Relaxed structures from a DFT study of Cu on Li's site in LiTaO3 (R3c)

They can include metastable forms and reference structures, such as a clean host or a free molecule. Learned potentials proposed many of the starting structures, and made any amorphous part.

A periodic cell (CuLi15O48Ta16, charge +3, net moment 1 μB), relaxed in DD-RSH-CAM with forces of up to 0.16 eV/Å left:
80
Lattice="5.1374 -8.8982 0 -5.1374 -8.8982 0 -5.1374 -2.9661 -9.201" pbc="T T T"
Li -7.639 -16.264 -9.181
Li -5.114 -11.928 -9.178
Cu -0.032 -11.83 -8.946
Ta -5.198 -6.173 -8.628
Ta -5.132 -14.814 -8.481
Ta -7.614 -10.376 -8.509
Ta -2.627 -10.312 -8.517
O -4.254 -19.607 -7.598
O -1.449 -11.706 -7.598
O -4.631 -4.362 -7.607
O -4.094 -16.102 -7.53
O -6.752 -15.068 -7.513
O -1.587 -15.044 -7.51
O -4.527 -13.292 -7.515
O -6.684 -11.676 -7.504
O -4.152 -10.622 -7.494
O -7.127 -8.882 -7.503
O -1.936 -8.856 -7.518
O -4.127 -7.235 -7.543
Li -5.126 -17.725 -6.986
Li -2.575 -13.377 -6.952
Li -5.143 -8.912 -6.758
Li -7.441 -13.374 -6.747
Ta -2.582 -16.308 -6.161
Ta -5.104 -11.86 -6.162
Ta -2.558 -7.406 -6.17
Ta -0.019 -11.771 -6.018
O -3.619 -17.599 -5.222
O -3.171 -14.778 -5.202
O -6.153 -13.145 -5.212
O -0.979 -13.141 -5.194
O -3.496 -12.1 -5.189
O -5.72 -10.324 -5.231
O -3.594 -8.685 -5.231
O -6.086 -7.653 -5.227
O -0.957 -7.634 -5.179
O -3.164 -5.848 -5.243
O -3.51 -3.153 -5.199
O -0.702 -10.308 -5.145
Li -5.143 -14.812 -4.721
Li -2.674 -10.366 -4.568
Li -7.656 -10.321 -4.59
Li -5.106 -5.97 -4.62
Ta -2.568 -13.371 -3.857
Ta -5.139 -8.882 -3.882
Ta -0.022 -8.879 -3.853
Ta -2.551 -4.445 -3.861
O -1.625 -18.034 -2.935
O -1.563 -14.648 -2.874
O -4.196 -13.579 -2.888
O 0.964 -13.584 -2.894
O -1.978 -11.827 -2.876
O -4.098 -10.179 -2.945
O 1.007 -10.164 -2.897
O 0.661 -7.365 -2.903
O -4.521 -7.349 -2.945
O -1.538 -5.756 -2.917
O -1.945 -2.921 -2.897
O -1.622 -9.089 -2.84
Li -5.115 -11.826 -2.483
Li -2.515 -16.358 -2.385
Li -2.618 -7.398 -2.378
Li 0.004 -11.865 -2.242
Ta 0.017 -6.003 -1.671
Ta 0.036 -14.819 -1.602
Ta -2.576 -10.404 -1.59
Ta 2.555 -10.353 -1.591
O -0.715 -4.465 -0.655
O -0.899 -16.242 -0.573
O -0.582 -13.322 -0.608
O -3.622 -11.679 -0.6
O 1.563 -11.645 -0.614
O -0.975 -10.609 -0.596
O 1.972 -8.83 -0.622
O -1.013 -7.269 -0.626
O -3.498 -6.196 -0.622
O 1.636 -6.149 -0.603
O -0.901 -1.57 -0.566
O -3.364 -8.914 -0.548
Li 2.431 -13.373 0.001

A periodic cell (CuLi15O48Ta16, charge +4), relaxed in r2SCAN with forces of up to 0.19 eV/Å left:
80
Lattice="5.1374 -8.8982 0 -5.1374 -8.8982 0 -5.1374 -2.9661 -9.201" pbc="T T T"
Li -7.655 -16.25 -9.155
Li -2.658 -16.313 -9.152
Li -5.09 -11.943 -9.166
Cu 0.003 -11.87 -8.844
Ta -5.143 -14.825 -8.461
Ta -7.567 -10.371 -8.526
Ta -2.649 -10.27 -8.524
Ta -5.194 -6.06 -8.53
O -4.283 -19.584 -7.623
O -1.454 -11.723 -7.613
O -4.529 -4.294 -7.619
O -4.124 -16.137 -7.503
O -1.652 -15.051 -7.497
O -6.782 -15.045 -7.502
O -4.498 -13.283 -7.516
O -6.681 -11.697 -7.496
O -4.157 -10.594 -7.476
O -7.105 -8.888 -7.484
O -1.932 -8.831 -7.513
O -4.15 -7.205 -7.479
Li -2.596 -13.405 -6.935
Li -0.03 -8.812 -6.872
Li -7.585 -13.348 -6.824
Li -5.143 -8.898 -6.742
Ta -2.594 -16.326 -6.148
Ta -5.11 -11.884 -6.145
Ta -2.572 -7.391 -6.148
Ta 0.004 -11.877 -6.001
O -3.625 -17.655 -5.217
O -3.215 -14.795 -5.175
O -6.156 -13.179 -5.199
O -0.956 -13.246 -5.172
O -3.456 -12.105 -5.199
O -0.708 -10.353 -5.179
O -5.744 -10.334 -5.216
O -3.585 -8.706 -5.212
O -6.081 -7.647 -5.211
O -0.934 -7.627 -5.181
O -3.2 -5.833 -5.21
O -3.466 -3.111 -5.167
Li -5.149 -14.832 -4.724
Li -2.655 -10.379 -4.569
Li -7.655 -10.318 -4.59
Li -5.097 -6.013 -4.586
Ta -2.565 -13.403 -3.861
Ta -5.142 -8.898 -3.866
Ta -0.045 -8.887 -3.861
Ta -2.542 -4.419 -3.847
O -1.658 -18.012 -2.93
O -4.215 -13.547 -2.883
O 0.944 -13.544 -2.873
O -1.929 -11.836 -2.888
O -4.114 -10.221 -2.93
O 0.989 -10.201 -2.874
O 0.643 -7.369 -2.892
O -4.5 -7.341 -2.94
O -1.567 -5.767 -2.884
O -1.896 -2.912 -2.853
O -1.58 -14.689 -2.839
O -1.659 -9.084 -2.848
Li -2.561 -16.36 -2.396
Li -5.108 -11.83 -2.43
Li -2.614 -7.403 -2.43
Li -0.003 -11.864 -2.213
Ta -0.001 -5.938 -1.666
Ta 0.068 -14.806 -1.599
Ta -2.578 -10.469 -1.608
Ta 2.511 -10.336 -1.605
O -0.611 -13.322 -0.596
O -3.61 -11.719 -0.616
O 1.584 -11.659 -0.589
O -0.958 -10.595 -0.598
O 1.943 -8.802 -0.624
O -0.979 -7.299 -0.616
O -3.46 -6.167 -0.616
O 1.665 -6.1 -0.616
O -0.69 -4.405 -0.613
O -0.86 -16.299 -0.53
O -3.412 -8.894 -0.541
O -0.866 -1.495 -0.527

A periodic cell (CuLi15O48Ta16, charge +3, atomic moments summing to 0.9 μB), relaxed in r2SCAN with forces of up to 0.10 eV/Å left:
80
Lattice="5.1374 -8.8982 0 -5.1374 -8.8982 0 -5.1374 -2.9661 -9.201" pbc="T T T"
Li -7.666 -16.262 -9.176
Li -2.638 -16.304 -9.165
Li -5.116 -11.931 -9.17
Cu -0.007 -11.86 -8.893
Ta -5.197 -6.045 -8.552
Ta -5.141 -14.83 -8.474
Ta -7.587 -10.369 -8.529
Ta -2.648 -10.31 -8.497
O -4.543 -4.278 -7.668
O -4.274 -19.547 -7.617
O -1.525 -11.702 -7.556
O -4.128 -16.147 -7.52
O -6.79 -15.04 -7.524
O -1.658 -15.044 -7.524
O -4.5 -13.29 -7.524
O -6.688 -11.701 -7.514
O -4.2 -10.58 -7.496
O -7.088 -8.876 -7.505
O -1.94 -8.832 -7.526
O -4.155 -7.195 -7.501
Li -5.155 -17.766 -6.935
Li -2.589 -13.372 -6.909
Li -7.678 -13.337 -6.932
Li -5.145 -8.884 -6.766
Ta -2.595 -16.32 -6.161
Ta -5.122 -11.885 -6.155
Ta -2.566 -7.391 -6.163
Ta -0.018 -11.857 -6.049
O -3.613 -17.656 -5.234
O -3.212 -14.789 -5.194
O -6.136 -13.186 -5.19
O -0.966 -13.231 -5.198
O -3.464 -12.096 -5.218
O -5.759 -10.34 -5.226
O -0.698 -10.336 -5.198
O -3.586 -8.71 -5.233
O -6.078 -7.64 -5.23
O -0.933 -7.611 -5.195
O -3.212 -5.84 -5.231
O -3.482 -3.132 -5.211
Li -5.134 -14.829 -4.644
Li -2.636 -10.367 -4.572
Li -7.671 -10.334 -4.583
Li -5.112 -5.996 -4.578
Ta -2.56 -13.38 -3.867
Ta -5.145 -8.902 -3.882
Ta -0.03 -8.884 -3.879
Ta -2.543 -4.435 -3.876
O -1.664 -18.013 -2.945
O -1.574 -14.687 -2.866
O -4.217 -13.551 -2.905
O 0.937 -13.554 -2.892
O -1.923 -11.833 -2.909
O -4.117 -10.217 -2.942
O 0.988 -10.204 -2.903
O -1.65 -9.091 -2.886
O -4.5 -7.355 -2.944
O 0.65 -7.361 -2.914
O -1.563 -5.77 -2.902
O -1.916 -2.917 -2.885
Li -5.115 -11.827 -2.353
Li -2.557 -16.349 -2.344
Li -2.602 -7.417 -2.344
Li -0.001 -11.859 -2.237
Ta 0.015 -5.942 -1.655
Ta 0.061 -14.808 -1.613
Ta -2.572 -10.43 -1.607
Ta 2.515 -10.349 -1.611
O -0.621 -13.334 -0.605
O -3.61 -11.71 -0.638
O 1.57 -11.675 -0.612
O -0.948 -10.601 -0.613
O -3.318 -8.878 -0.591
O 1.933 -8.815 -0.629
O -0.979 -7.284 -0.629
O -3.461 -6.161 -0.633
O 1.675 -6.122 -0.631
O -0.682 -4.4 -0.64
O -0.89 -1.536 -0.58
O -0.868 -16.307 -0.548
